{"formula": "Ca₂MnSi₂O₇", "sg": "No. 113", "xc": "DFT-r2SCAN", "net magnetization [μB/atom]": 0.00}
{"formula": "FeCo₂", "sg": "No. 164", "xc": "DFT-PBEsol", "net magnetization [μB/atom]": 1.85}
{"formula": "RbMnO₂", "sg": "No. 1", "xc": "PBE+U", "net magnetization [μB/atom]": 0.00}
{"formula": "MnFePd3Ni3", "sg": "P-4m2", "xc": "r²SCAN+rVV10", "net magnetization [μB/atom]": 1.28}
{"formula": "TbNi₄Si", "sg": "No. 65", "case": "+0.5% biaxial strain in the (001) plane", "xc": "DFT-PBE", "net magnetization [μB/atom]": 1.02}
{"formula": "LaRu3Pb2", "sg": "P6/mmm", "xc": "vdW-DF2", "net magnetization [μB/atom]": 0.05}
{"formula": "LiV₂O₄", "sg": "No. 11", "case": "-1.5% uniaxial strain along [001]", "xc": "PBE+rVV10L", "net magnetization [μB/atom]": 0.43}
{"formula": "Ba₂CeMoS₆", "sg": "No. 123", "xc": "DFT-PBEsol", "remark": "doubtful", "net magnetization [μB/atom]": 0.14}
{"formula": "NaAgCuF₄", "sg": "No. 7", "xc": "MS2", "net magnetization [μB/atom]": 0.14}
{"formula": "CoNi", "sg": "P4/nmm", "xc": "DFT-PBEsol", "net magnetization [μB/atom]": 1.10, "experiment": "CoNi (alloy, Fm-3m): saturation moment per atom 1.235 μB (magnetic induction)"}
{"formula": "MnCoOS", "sg": "No. 8", "case": "-1% uniaxial strain along [010]", "xc": "DFT-PBE", "net magnetization [μB/atom]": 0.01}
{"formula": "ferrite (iron)", "xc": "DFT (LDA)", "net magnetization [μB/atom]": 2.06, "experiment": "saturation moment per atom 2.2 μB (bulk)"}
{"formula": "potassium chromium disulfide", "sg": "No. 166", "xc": "DFT (LDA)", "net magnetization [μB/atom]": 0.75}
{"formula": "K₄NiAu₆Pb₂", "sg": "No. 166", "xc": "DFT-PBE", "net magnetization [μB/atom]": 0.00}
{"formula": "TiCoAl₂", "sg": "No. 225", "case": "at 4.5 GPa", "xc": "DFT-PBEsol", "remark": "doubtful", "net magnetization [μB/atom]": 0.34}
{"formula": "GdAuIn₄", "sg": "No. 63", "xc": "PBE+U", "net magnetization [μB/atom]": 0.00}
{"formula": "MnCo₆", "sg": "No. 63", "xc": "MS2", "net magnetization [μB/atom]": 1.55}
{"formula": "Sr2CdReO6", "sg": "Fm-3m", "xc": "DFT-r2SCAN", "net magnetization [μB/atom]": 0.10}
{"formula": "SnNiPF", "sg": "No. 123", "xc": "DFT-HSE06", "net magnetization [μB/atom]": 0.30}
{"formula": "PbVBO₄", "sg": "No. 64", "xc": "DFT-r2SCAN", "net magnetization [μB/atom]": 0.29}
{"formula": "neodymium cuprate", "sg": "No. 139", "case": "-0.75% biaxial strain in the (001) plane", "xc": "DFT-HSE06", "net magnetization [μB/atom]": 0.79}
{"formula": "CrPI", "sg": "No. 187", "case": "on the lattice of MoPI", "xc": "DFT-PBE", "net magnetization [μB/atom]": 0.87}
{"formula": "Gd₂PtB₁₀", "sg": "No. 55", "xc": "PBE+U", "net magnetization [μB/atom]": 0.00}
{"formula": "PbCr₂SnO₆", "sg": "No. 99", "xc": "DFT (LDA)", "net magnetization [μB/atom]": 0.40}